{"formula": "monoclinic MgSnO₃", "sg": "C2/m", "xc": "DFT (PBE)", "average volume per atom [A^3/atom]": 12.3}
{"formula": "rock-salt NbC", "sg": "Fm3̄m", "case": "(111) plane strained biaxially by -3%", "xc": "MEAM (force field)", "average volume per atom [A^3/atom]": 11.4, "experiment": "unstrained NbC (Fm-3m): volume 11.16 Å³/atom (diffraction)"}
{"formula": "ReMoS3Se", "sg": "P3m1", "xc": "PBE+D3(BJ)", "average volume per atom [A^3/atom]": 17.5}
{"formula": "trigonal ZnGeNAs", "sg": "P3m1", "case": "pressure: 2.5 GPa", "xc": "PBE+D3", "average volume per atom [A^3/atom]": 16.4}
{"formula": "Ga2AlNP2", "sg": "Imm2", "case": "at 10 GPa", "xc": "DFT (PBE)", "average volume per atom [A^3/atom]": 15.7}
{"formula": "CsAlSeTe", "sg": "Fmmm", "xc": "PET-OMAD-S (machine-learned potential)", "average volume per atom [A^3/atom]": 32.7}
{"formula": "hexagonal Ga₂Se₃", "sg": "P6₁22", "xc": "DFT (PBEsol)", "average volume per atom [A^3/atom]": 24.6, "experiment": "Ga2Se3 (Cc): volume 24.56 Å³/atom (diffraction)"}
{"formula": "monoclinic Sn₃GeO₈", "sg": "C2/m", "case": "(001) plane strained biaxially by +2%", "xc": "rigid-ion Morse (force field)", "average volume per atom [A^3/atom]": 11.5}
{"formula": "lonsdaleite Si", "xc": "DFT (PBE)", "average volume per atom [A^3/atom]": 20.4, "experiment": "Si (Fd-3m): volume 20.02 Å³/atom (300 K, diffraction)"}
{"formula": "rhombohedral Si₂C₃", "sg": "R3m", "xc": "rev-vdW-DF2", "average volume per atom [A^3/atom]": 9.6}
{"formula": "orthorhombic Ti₂CoNiGe₂", "sg": "Pmn2₁", "case": "(001) plane strained biaxially by +2.4%", "xc": "DFT (PBE)", "average volume per atom [A^3/atom]": 14.3}
{"formula": "monoclinic HfNbO₄", "sg": "Pc", "xc": "DFT (PBEsol)", "average volume per atom [A^3/atom]": 10.6}
{"formula": "trigonal Cu₂Pt₃", "sg": "P3̄m1", "xc": "DFT (PBEsol)", "average volume per atom [A^3/atom]": 14.7}
{"formula": "Gd2CuO4", "sg": "I4/mmm", "xc": "DFT (PBE)", "average volume per atom [A^3/atom]": 13.1, "experiment": "volume 12.85 Å³/atom (diffraction)"}
{"formula": "tetragonal Ta₄N₅", "sg": "I4/m", "xc": "DFT (PBEsol)", "average volume per atom [A^3/atom]": 11.0}
{"formula": "cubic MnNi₂Si", "sg": "Pm3̄m", "xc": "DFT (PBEsol)", "remark": "not the ground state", "average volume per atom [A^3/atom]": 11.3}
{"formula": "Ge2SiN4", "sg": "R3m", "case": "-1.5% biaxial strain in the (0001) plane", "xc": "DFT (PBE)", "average volume per atom [A^3/atom]": 9.4}
{"formula": "orthorhombic BaCaTi₂O₆", "sg": "Imm2", "case": "(001) plane strained biaxially by +2%", "xc": "DFT (PBEsol)", "average volume per atom [A^3/atom]": 12.6}
{"formula": "HfTi3O8", "sg": "Cmmm", "case": "+3% biaxial strain in the (010) plane", "xc": "PET-OMat-S (machine-learned potential)", "average volume per atom [A^3/atom]": 11.8}
{"formula": "monoclinic SnGe₄SeTe₄", "sg": "Cm", "case": "(010) plane strained biaxially by +2%", "xc": "DFT (PBEsol)", "average volume per atom [A^3/atom]": 26.9}
{"formula": "tetragonal ScCu₂InS₄", "sg": "I4̄", "case": "(100) plane strained biaxially by +1.5%", "xc": "MACE-MPA-0 (machine-learned potential)", "average volume per atom [A^3/atom]": 21.8}
{"formula": "tetragonal RbKCl₂", "sg": "P4/mmm", "case": "uniaxial strain ∥ [100]: +1.5%", "xc": "PW91", "average volume per atom [A^3/atom]": 35.5}
{"formula": "trigonal GeBi₄Te₇", "sg": "P3̄m1", "xc": "DFT-LDA", "average volume per atom [A^3/atom]": 31.1}
{"formula": "rhombohedral PtNi₃Ga₄", "sg": "R3", "xc": "MACE-MPA-0 (machine-learned potential)", "average volume per atom [A^3/atom]": 13.4}